When Ga1 K2 Na1 P2 (Ibam, orthorhombic) (-1.5% uniaxial strain along [010]) is calculated with PBE, the electron effective mass is 0.17 mₑ. In the lab, Au (Fm-3m) at ambient pressure shows a volume of 16.96 Å³/atom (diffraction). We ran MACE-MPA-0 (machine-learned potential) on Au (Fm-3m) (at 8 GPa) and found that its mean atomic volume is 17.2 Å^3/atom. Experimentally, NaF (Fm-3m) has a volume of 12.44 Å³/atom (303 K, diffraction). We ran PET-MAD-S 1.6 (machine-learned potential) on NaF (F-43m) and found that its mean atomic volume is 16.3 Å^3/atom. When an atomically thin sheet of Hf1 Se2 Ta1 Te2 is calculated with PBE, the density of states within about 0.2 eV of the Fermi energy is 0.464 states/eV per atom. Measurements on Al5 Co2 (P63/mmc) find a volume of 13.67 Å³/atom (diffraction). When Al5 Co2 (P6₃/mmc, hexagonal) is calculated with PBEsol, the mean atomic volume is 13.5 Å^3/atom. We ran PBE on Al4 Fe1 Ga2 (Cmcm, orthorhombic) and found that its maximum spin magnetic moment on a single atom is 0.000 μB. When B1 lanthanum antimonide (+1% biaxial strain in the (001) plane) is calculated with PET-OMat-S (machine-learned potential), the strain energy is 2.731 meV atom⁻¹ and the ⟨σ_∥⟩ (tension positive) is 1.207 GPa. We ran PBE on an atomically thin sheet of ordered W₀.₅Mo₀.₅Se₂ (+1.6% biaxial strain in its plane) and found that its computed minimum direct band gap is 1.331 eV. We ran PET-MAD-S 1.6 (machine-learned potential) on Cl6 Cs2 Na1 Sb1 (P4/mmm, tetragonal) (P4/mmm order with 33% unlike pairs) and found that its relative energy vs. Fm3̄m ordering is 56.83 meV atom⁻¹. We ran r2SCAN on CsCl-type lithium auride (Pm3̄m, cubic) and found that its mean atomic volume is 14.8 Å^3/atom. As measured, AuTi3 (Pm-3m) has a = 4.096 Å (L1_2). When alpha-AuTi₃ is calculated with PBEsol, the density is 8.729 g/cm^3, the mean NN distance is 2.840 Å, the lattice parameter a is 4.016 Å and the mean distance d_avg of the 12 nearest atoms from the Ti site is 2.840 Å. We ran rSCAN on vanadium(III) chloride (R3̄, rhombohedral) (at 6 GPa) and found that its magnetic moment per atom is 0.50 μB per atom.